DFT results

1. rhombohedral ordered Mg<sub>0.2</sub>Zn<sub>0.8</sub>S<sub>0.8</sub>Te<sub>0.2</sub> (#160): DFT-PBEsol cell volume per atom 22 Å³ per atom
2. orthorhombic HgLi<sub>2</sub>Se<sub>2</sub>SiTe<sub>2</sub> (#42): PBEsol+D3(BJ) cell volume per atom 25 Å³ per atom
3. Co2Ag3 (R-3m): HISS (remark: doubtful: it relaxed to a cell whose proportions differ from the given one's by over 8%) cell volume per atom 16 Å³ per atom
4. tetragonal As<sub>7</sub>Ga<sub>5</sub>In<sub>2</sub> (#119): DFT-PBEsol cell volume per atom 24 Å³ per atom
5. Cu2HgTiS4 (I-42m): PET-OMAD-S (machine-learned potential) cell volume per atom 20 Å³ per atom
6. orthorhombic barium indium oxide, (001)-plane biaxial strain: +1%: MS-B86bl cell volume per atom 18 Å³ per atom; vs experiment: unstrained Ba2In2O5 (Ima2): volume = 16.97 Å³/atom (diffraction)
7. monoclinic ordered Al<sub>0.25</sub>Ga<sub>0.75</sub>P<sub>0.5</sub>Sb<sub>0.5</sub> (#5): DFT-r2SCAN cell volume per atom 24 Å³ per atom
8. hexagonal GaPt<sub>2</sub>Sc (#194): DFT-r2SCAN cell volume per atom 17 Å³ per atom